Computed values

Within PET-MAD-S 1.6 (machine-learned potential), mercury titanate [R-3c, rhombohedral] (under uniaxial strain of +2% in the [1-100] direction, other dimensions fixed) is found to have an energy relative to the unstrained cell of 4.531 meV/atom and a uniaxial stress, positive in tension of 6.205 GPa.
Within DFT-PBE, Na4O5Te [P-1, triclinic] is found to have a volume of 12.8 Å³/atom. When Na4O5Te (P-1) is measured, the volume is 11.88 Å³/atom (diffraction).
Within rev-vdW-DF2, B3In2N5 [Fmm2, orthorhombic] is found to have a density of 4.781 g/cm³, a mean distance to the nearest neighbour of 1.574 Å, a lattice constant a of 6.301 Å, a lattice constant b of 14.25 Å, a lattice constant c of 5.138 Å and a mean distance from the In site to its 3 nearest neighbours of 2.031 Å.
hafnium silicate [F-43m, cubic] was studied in SevenNet-0 (machine-learned potential), where its volume equals 23.3 Å³/atom. Experimentally, HfSiO4 (I41/amd) has a volume of 10.73 Å³/atom (diffraction).
ordered Sn0.25Si0.25Ge0.5 [Cm, monoclinic] (ordered Cm structure with 44% unlike-atom pairs) was studied in RPBE, where its calculated band gap equals 0.00 eV.
SnSiO4 [P2] was studied in LAK, where its calculated band gap equals 2.95 eV.
Within DFT (LDA), an ultrathin sheet of ordered ZrSe1.5S1.5 (both in-plane lattice constants changed by -2%) (remark: doubtful) is found to have a work function of 5.08 eV.
Ge4S2SeTe [Pmm2, orthorhombic] was studied in rev-vdW-DF2, where its energy of formation equals -0.20 eV/atom.